Q: What does WC give for LiLu2ZnIn2 (space group P-6m2)?
A: The density of electronic states g(E) within roughly 0.2 eV on either side of the Fermi level is 0.763 states/eV per atom.

Q: What does DFT (LDA) give for Zr2InB (space group P63/mmc) (+3% shear strain between [11-20] and [1-100])?
A: The density of electronic states g(E) within roughly 0.2 eV on either side of the Fermi level is 0.738 states/eV per atom, the total energy per atom referenced to zero strain is 3.261 meV per atom and the shear stress τ is 1.776 GPa.

Task: estimate the DFT (PBEsol) result for Hg3SbAs (space group Cmme) (at 1.5 GPa).
Answer: density of electronic states g(E) within roughly 0.2 eV on either side of the Fermi level 0.359 states/eV per atom

Q: What does DFT (PBE) give for alpha-Sn?
A: The density of electronic states g(E) within roughly 0.2 eV on either side of the Fermi level is 0.084 states/eV per atom, the VRH shear modulus G is 20.53 GPa, the E_VRH is 51.72 GPa, the C11 is 55.15 GPa, the C12 is 26.19 GPa and the C44 is 25.95 GPa.
Measurements on it find a C11 of 69 GPa (gray tin, 300 K), a C12 of 33 GPa (inelastic neutron scattering data) and a C44 of 36.2 GPa (gray tin, 300 K). Measurements on Sn (I41/amd) find a Young's modulus of 49.9 GPa (cast). Measurements on Sn (β-Sn (white), I41/amd) find a shear modulus of 19.9 GPa.

Q: What does DFT (r2SCAN) give for Pb2TiBiO6 (space group Fm-3m) (at 4 GPa)?
A: The density of electronic states g(E) within roughly 0.2 eV on either side of the Fermi level is 0.191 states/eV per atom.

Task: estimate the DFT (r2SCAN) result for WO2Br (space group P4/mmm).
Answer: density of electronic states g(E) within roughly 0.2 eV on either side of the Fermi level 0.441 states/eV per atom and average v_F 5.799 10⁵ m/s

Q: What does DFT (PBEsol) give for PdPb2 (space group I4/mcm)?
A: The density of electronic states g(E) within roughly 0.2 eV on either side of the Fermi level is 0.490 states/eV per atom.

Task: estimate the PBE+SOC result for epsilon-Ag3Sn (space group Pmmn) (+2.4% biaxial strain in the (010) plane, other dimensions held).
Answer: density of electronic states g(E) within roughly 0.2 eV on either side of the Fermi level 0.292 states/eV per atom

Task: estimate the DFT (r2SCAN) result for ordered Hf0.5Ti0.5Si (space group R-3m).
Answer: density of electronic states g(E) within roughly 0.2 eV on either side of the Fermi level 0.203 states/eV per atom and average v_F 4.389 10⁵ m/s

Q: What does PW91 give for CdSb (space group P63/mmc)?
A: The density of electronic states g(E) within roughly 0.2 eV on either side of the Fermi level is 0.504 states/eV per atom and the average v_F is 9.515 10⁵ m/s.

Task: estimate the rSCAN result for Hf6NiSb2 (space group P-62m) (-0.5% biaxial strain in the (0001) plane).
Answer: density of electronic states g(E) within roughly 0.2 eV on either side of the Fermi level 0.541 states/eV per atom

Task: estimate the DFT (PBE) result for BaLaRu2O6 (space group Fm-3m).
Answer: density of electronic states g(E) within roughly 0.2 eV on either side of the Fermi level 0.580 states/eV per atom, spin polarisation in the vicinity of the Fermi level -38.59 % and largest on-site spin moment 1.112 μ_B

Task: estimate the DFT (PBE) result for FeNi (space group P4/mmm) (on the lattice of FePt).
Answer: density of electronic states g(E) within roughly 0.2 eV on either side of the Fermi level 0.855 states/eV per atom, average v_F 3.805 10⁵ m/s, spin polarisation in the vicinity of the Fermi level -57.19 % and largest on-site spin moment 2.899 μ_B
As measured, unstrained Fe0.5Ni0.5 (alloy, Fm-3m) has an ordered moment of 2.6 μB (for Fe, neutron diffraction and magnetometry).

Task: estimate the DFT (PBE) result for Zr2TaNb2N5 (space group R3m) (-1.5% biaxial strain in the (0001) plane).
Answer: density of electronic states g(E) within roughly 0.2 eV on either side of the Fermi level 0.414 states/eV per atom

Task: estimate the r²SCAN+D3(BJ)-ATM result for MgLa6Al (space group P4/mmm) (+3% uniaxial strain along [001]).
Answer: density of electronic states g(E) within roughly 0.2 eV on either side of the Fermi level 1.280 states/eV per atom, total energy per atom referenced to zero strain 3.596 meV per atom and uniaxial stress (tension positive) 1.221 GPa

Q: What does DFT (PBEsol) give for VAl (space group P-6m2) (+4.5% biaxial strain in the (0001) plane)?
A: The density of electronic states g(E) within roughly 0.2 eV on either side of the Fermi level is 0.775 states/eV per atom, the average v_F is 3.517 10⁵ m/s, the total energy per atom referenced to zero strain is 53.15 meV per atom and the ⟨σ_∥⟩ (tension positive) is 12.35 GPa.

Task: estimate the DFT (LDA) result for PtPdGe2 (space group P21/m) (+3% uniaxial strain along [010], other dimensions held).
Answer: density of electronic states g(E) within roughly 0.2 eV on either side of the Fermi level 0.274 states/eV per atom

Q: What does DFT (PBEsol) give for HfCoSi (space group F-43m) (-0.75% biaxial strain in the (110) plane)?
A: The density of electronic states g(E) within roughly 0.2 eV on either side of the Fermi level is 1.460 states/eV per atom, the average v_F is 1.696 10⁵ m/s, the spin polarisation in the vicinity of the Fermi level is -23.00 %, the largest on-site spin moment is 0.402 μ_B, the total energy per atom referenced to zero strain is 1.278 meV per atom and the ⟨σ_∥⟩ (tension positive) is -1.663 GPa.

Q: What does DFT (r2SCAN) give for WVN2 (space group Pmma)?
A: The density of electronic states g(E) within roughly 0.2 eV on either side of the Fermi level is 0.484 states/eV per atom.

Task: estimate the rSCAN result for AgAl7 (space group P-6m2).
Answer: density of electronic states g(E) within roughly 0.2 eV on either side of the Fermi level 0.368 states/eV per atom

Q: What does DFT (LDA) give for MoCoSi (space group P-62m)?
A: The density of electronic states g(E) within roughly 0.2 eV on either side of the Fermi level is 1.136 states/eV per atom.

Q: What does DFT (r2SCAN) give for Mo2NbN3 (space group P-6) (-1.5% uniaxial strain along [0001])?
A: The density of electronic states g(E) within roughly 0.2 eV on either side of the Fermi level is 0.760 states/eV per atom, the total energy per atom referenced to zero strain is 3.538 meV per atom and the uniaxial stress (tension positive) is -6.879 GPa.

Q: What does DFT (PBEsol) give for NbGa3 (space group I4/mmm) (at 15 GPa)?
A: The density of electronic states g(E) within roughly 0.2 eV on either side of the Fermi level is 0.141 states/eV per atom.

Task: estimate the DFT (PBEsol) result for a 2D form of Pb3GeSSe7.
Answer: density of electronic states g(E) within roughly 0.2 eV on either side of the Fermi level 0.316 states/eV per atom

Task: estimate the TPSS result for Ti (space group Fm-3m).
Answer: density of electronic states g(E) within roughly 0.2 eV on either side of the Fermi level 1.646 states/eV per atom, average v_F 3.503 10⁵ m/s, VRH shear modulus G 40.97 GPa, E_VRH 110.0 GPa, C11 145.1 GPa and C12 102.6 GPa
Measurements on Ti (P63/mmc) find a shear modulus of 43.8 GPa (293 K, isotropic aggregate). Measurements on Ti (hcp, P63/mmc) find a Young's modulus of 116 GPa.

Task: estimate the DFT (PBEsol) result for FeCoMnNi (space group Pmmm) (+2% uniaxial strain along [100]).
Answer: density of electronic states g(E) within roughly 0.2 eV on either side of the Fermi level 1.412 states/eV per atom, average v_F 2.500 10⁵ m/s, spin polarisation in the vicinity of the Fermi level 38.02 %, largest on-site spin moment 1.665 μ_B, total energy per atom referenced to zero strain 2.682 meV per atom and uniaxial stress (tension positive) 4.009 GPa

Task: estimate the DFT (PBEsol) result for ordered SnSi1.5Ge1.5C (space group R3m).
Answer: density of electronic states g(E) within roughly 0.2 eV on either side of the Fermi level 0.177 states/eV per atom

Q: What does DFT (r2SCAN) give for ordered NiGe0.25Si0.75 (space group R3) (-1% biaxial strain in the (0001) plane)?
A: The density of electronic states g(E) within roughly 0.2 eV on either side of the Fermi level is 0.316 states/eV per atom, the total energy per atom referenced to zero strain is 1.985 meV per atom and the ⟨σ_∥⟩ (tension positive) is -2.796 GPa.

Task: estimate the DFT (r2SCAN) result for KTiSe2 (space group R3m).
Answer: density of electronic states g(E) within roughly 0.2 eV on either side of the Fermi level 0.319 states/eV per atom, average v_F 2.136 10⁵ m/s, spin polarisation in the vicinity of the Fermi level 97.79 % and largest on-site spin moment 0.864 μ_B

Q: What does DFT (PBEsol) give for Zr3MoN4 (space group Cmmm)?
A: The density of electronic states g(E) within roughly 0.2 eV on either side of the Fermi level is 0.312 states/eV per atom.

Q: What does DFT (PBEsol) give for Hg2SbCl (space group R3m)?
A: The density of electronic states g(E) within roughly 0.2 eV on either side of the Fermi level is 0.191 states/eV per atom and the average v_F is 3.468 10⁵ m/s.

Task: estimate the DFT (PBEsol) result for LiAlPI (space group R3m) (remark: doubtful).
Answer: density of electronic states g(E) within roughly 0.2 eV on either side of the Fermi level 0.207 states/eV per atom